crystal & space group & case & functional & remark & result & experiment \\
\hline
intermetallic AgSn$_4$ & No. 68 & - & optB88-vdW & - & mean density of states in a window of roughly ±0.4 eV centred on E$_F$ 0.477 states/eV per atom & - \\
potassium metagallate & No. 194 & - & PBEsol & doubtful & hole effective mass (harmonic mean over directions) 1.531 m_e & - \\
Ga3P2As & Pmn21 & - & PET-OMAD-S (machine-learned potential) & - & compression modulus 73 GPa & - \\
ordered ScSi$_{0.5}$Ge$_{0.5}$ & No. 38 & - & PBEsol & - & E$_{form}$ -0.90 eV per atom & - \\
barium fluorosilicate & No. 148 & - & PET-MAD-S 1.6 (machine-learned potential) & - & average volume per atom 13.5 Å^3/atom & BaSiF6 (R-3m): volume 13.08 Å³/atom (diffraction) \\
rutile VO2 & P42/mnm & +2% uniaxial strain along [110] & BEEF-vdW & - & average volume per atom 10.2 Å^3/atom & unstrained VO2 (P42/mnm): volume 9.77 Å³/atom (diffraction) \\
Mg2SeTe & R-3m & - & PBEsol & - & static dielectric constant ε$_0$ 20.5 & - \\
hexagonal tungsten disilicide & No. 180 & - & LDA & - & lowest zone-centre optic mode frequency (negative when imaginary) 157.2 1/cm & - \\
RbNaCd$_2$P$_2$ (rubidium sodium cadmium phosphide) & No. 99 & on the lattice of RbNaMg2P2 & r²SCAN & without LO-TO splitting & top zone-centre optical mode 264 1/cm & - \\
Hg4 S2 Te3 Zn1 & No. 160 & - & r²SCAN & - & average volume per atom 30.2 Å^3/atom & - \\
Al2 As6 Ga2 In3 Sb1 & No. 8 & - & LDA & doubtful: it includes the strain energy of another functional's geometry & E$_{form}$ -0.26 eV per atom & - \\
intermetallic HfPtAgCu & No. 119 & - & PET-MAD-S 1.6 (machine-learned potential) & - & VRH shear modulus G 51.24 GPa; E$_{Hill}$ 139.1 GPa; elastic modulus C$_{11}$ 187.5 GPa; elastic modulus C$_{12}$ 149.7 GPa; elastic modulus C$_{13}$ 135.6 GPa; elastic modulus C$_{33}$ 250.6 GPa & - \\
intermetallic HfZrPt$_2$Ga$_4$ & No. 38 & - & rev-vdW-DF2 & doubtful: it includes the strain energy of another functional's geometry & E$_{form}$ -0.76 eV per atom & - \\
Sn$_4$PbSi$_3$ (tin lead silicide) & No. 160 & - & BEEF-vdW & - & computed band-gap energy 0.00 eV & - \\
tantalum phosphide & No. 109 & -3.6% uniaxial strain along [001] & PBEsol & - & computed band-gap energy 0.00 eV & unstrained TaP (I41md): band gap 0 eV (metallic, no gap) \\
HfNb$_2$C$_2$ (hafnium niobium carbide) & No. 166 & - & PET-MAD-S 1.6 (machine-learned potential) & - & average volume per atom 13.3 Å^3/atom & - \\
Cd2HgMgS4 & Pmm2 & - & PBEsol & - & average volume per atom 24.3 Å^3/atom & - \\
intermetallic SrMgAg$_2$In$_2$ & No. 164 & - & HSE06 & without LO-TO splitting & top zone-centre optical mode 178 1/cm & - \\
Ba3 C4 Mg1 N8 & No. 166 & - & TM & - & computed band-gap energy 2.23 eV & - \\
intermetallic MoPd$_2$ & No. 71 & - & HSE06 & - & average volume per atom 14.6 Å^3/atom & - \\
Cu3Au-type VPt$_3$ & - & - & PBEsol & - & net spin moment 0.31 μB/atom & saturation moment per atom 0.025 μB (4.2 K, high-field magnetization to 150 kOe) \\
CsYIn$_2$Br$_6$ (cesium yttrium indium bromide) & No. 146 & - & r²SCAN & - & average volume per atom 41.3 Å^3/atom & - \\
Ba1 Ge1 Ir1 O6 & No. 149 & - & HSE06 & not the ground state & VRH shear modulus G 44.37 GPa; E$_{Hill}$ 116.9 GPa; elastic modulus C$_{11}$ 218.6 GPa; elastic modulus C$_{12}$ 109.0 GPa; elastic modulus C$_{13}$ 57.03 GPa; elastic modulus C$_{33}$ 130.6 GPa & - \\
ordered Si$_{0.5}$Ge$_{0.25}$Sn$_{0.25}$ & No. 8 & - & HSE06 & - & average volume per atom 25.0 Å^3/atom & - \\
ordered Sn$_{0.25}$Ge$_{0.375}$Si$_{0.375}$ & No. 8 & - & PBEsol & - & longitudinal sound velocity v$_l$ (polycrystalline) 5.179 km s⁻¹; aggregate shear-wave velocity V$_S$ 3.040 km s⁻¹; Debye characteristic temperature from elastic data 346.4 K & - \\
Mg2 Pb1 Sb4 Si1 & No. 82 & - & TASK & - & hole effective mass (harmonic mean over directions) 0.198 m_e & - \\
LiTi$_2$C (lithium titanium carbide) & No. 160 & - & rMS-RPBEl & - & average volume per atom 15.6 Å^3/atom & - \\
Br3 Ca2 O2 & No. 12 & - & PBEsol & - & E$_{form}$ -1.76 eV per atom & - \\
ScK$_2$RbCl$_6$ & R$\bar{3}$ & - & PBEsol & without LO-TO splitting & top zone-centre optical mode 281 1/cm & - \\
intermetallic TaNiCuAl & No. 216 & - & r²SCAN & - & elastic modulus C$_{44}$ 94.48 GPa; Poisson's ratio (Voigt–Reuss–Hill average) 0.355; longitudinal sound velocity v$_l$ (polycrystalline) 5.203 km s⁻¹; aggregate shear-wave velocity V$_S$ 2.467 km s⁻¹; Debye characteristic temperature from elastic data 347.6 K & - \\
Sr2Mn2OTe2F2 & I4/mmm & -0.5% uniaxial strain along [110] & HSE06 & - & net spin moment 0.00 μB/atom & - \\
As1 B4 In1 P1 Sb3 & No. 1 & - & PBEsol & doubtful & mean electronic dielectric constant ε$_∞$ 14.93; directionally averaged long-wavelength refractive index 3.864 & - \\